First-principles data

PBE+U gives orthorhombic LiGdGeO4 in Pnma a net magnetic moment μ of 1.00 μ_B/atom. WC predicts that rhombohedral bismuth ferrite in R3c (+1.2% biaxial strain in the (0001) plane) has a net magnetic moment μ of 0.00 μ_B/atom. In experiments on BiFeO3 (perovskite), the saturation moment per atom is 0.01 μB (in a saturating field, 5 K, weak ferromagnetism of canted antiferromagnet, epitaxial film, SQUID magnetometry). DFT (PBE) predicts that L12 Pd3Fe in Pm-3m (+2.4% biaxial strain in the (001) plane, other dimensions held) has a net magnetic moment μ of 1.07 μ_B/atom. In the lab, unstrained Pd3Fe (Cu3Au type, Pm-3m) shows a saturation moment per atom of 1.06 μB (300 K). r2SCAN meta-GGA gives trigonal TaMo2ReS8 in P3m1 a net magnetic moment μ of 0.06 μ_B/atom. revPBE predicts that CdCu3O4 in P3m1 has a net magnetic moment μ of 0.17 μ_B/atom. DFT (PBE) gives orthorhombic silver ferrite in Cmcm a net magnetic moment μ of 0.00 μ_B/atom. DFT-LDA gives hexagonal Mn2SbCl in P-6m2 a net magnetic moment μ of 0.00 μ_B/atom. LDA+U gives tetragonal Bi2RuAlO6 in I4/m a net magnetic moment μ of 0.10 μ_B/atom. DFT-LDA gives orthorhombic Re3Co5 in Pmm2 a net magnetic moment μ of 0.48 μ_B/atom. DFT (PBE) gives tetragonal Mn2ZnAl in P4/mmm (+1.6% uniaxial strain along [001]) a net magnetic moment μ of 1.27 μ_B/atom. DFT (PBE) predicts that Sr3NbRu2O9 in Cmmm (-2% biaxial strain in the (001) plane) has a net magnetic moment μ of 0.20 μ_B/atom. r2SCAN meta-GGA predicts that Fe2CoNi in P4/mmm (+0.5% biaxial strain in the (001) plane) has a net magnetic moment μ of 2.20 μ_B/atom. DFT-LDA predicts that tetragonal TiIrAl2 in I4/mmm has a net magnetic moment μ of 0.32 μ_B/atom. DFT-LDA predicts that rhombohedral AgCrSSe in R3m (+1% uniaxial strain along [0001]) has a net magnetic moment μ of 0.75 μ_B/atom. DFT (PBE) gives hexagonal NbFe6Ge6 in P6/mmm a net magnetic moment μ of 0.91 μ_B/atom. DFT (PBEsol) predicts that a 2D slab of vanadyl molybdate (+2% uniaxial strain in its plane, at right angles to a shortest lattice vector) (remark: doubtful) has a net magnetic moment μ of 0.09 μ_B/atom. revPBE predicts that WTi3O8 in Cmmm has a net magnetic moment μ of 0.08 μ_B/atom. r2SCAN meta-GGA predicts that orthorhombic Cs3CuNiO4 in Cmcm has a net magnetic moment μ of 0.00 μ_B/atom. DFT (PBE) predicts that tetragonal LaFe4C4 in P42/nmc has a net magnetic moment μ of 0.17 μ_B/atom. DFT (PBEsol) predicts that tetragonal PdNi6Al in P4/mmm has a net magnetic moment μ of 0.30 μ_B/atom. r2SCAN meta-GGA gives trigonal Ti2VSnSe8 in P-3m1 a net magnetic moment μ of 0.09 μ_B/atom. WC gives CoCuSnBi in P3m1 (on the lattice of AuCuSnBi) a net magnetic moment μ of 0.00 μ_B/atom. DFT (PBE) predicts that orthorhombic MnNi2Zn in Pmmm (+1.5% shear strain between [010] and [100]) has a net magnetic moment μ of 1.08 μ_B/atom. r2SCAN meta-GGA predicts that rhombohedral CrTaN2 in R-3m has a net magnetic moment μ of 0.50 μ_B/atom. DFT-LDA predicts that a sheet of VSSe has a net magnetic moment μ of 0.06 μ_B/atom. DFT (PBEsol) predicts that monoclinic Sr2RuNbO6 in C2/m has a net magnetic moment μ of 0.10 μ_B/atom. DFT (PBEsol) gives trigonal FePtNi in P3m1 (+2% biaxial strain in the (0001) plane) a net magnetic moment μ of 1.27 μ_B/atom. BLYP gives a 2D slab of vanadium(III) oxybromide (+1.5% biaxial strain in its plane) a net magnetic moment μ of 0.67 μ_B/atom. DFT-LDA gives trigonal WReS3Te in P3m1 a net magnetic moment μ of 0.00 μ_B/atom. DFT-LDA predicts that tetragonal NbCo2Pt in P4/mmm has a net magnetic moment μ of 0.14 μ_B/atom. LAK predicts that orthorhombic MnCo3 in Pmmm has a net magnetic moment μ of 2.16 μ_B/atom. Experimentally, Co0.75Mn0.25 (alloy, Fm-3m) has a saturation moment per atom of 0.5 μB (magnetisation). DFT (PBE) gives tetragonal MnCo7 in P4/mmm a net magnetic moment μ of 1.92 μ_B/atom.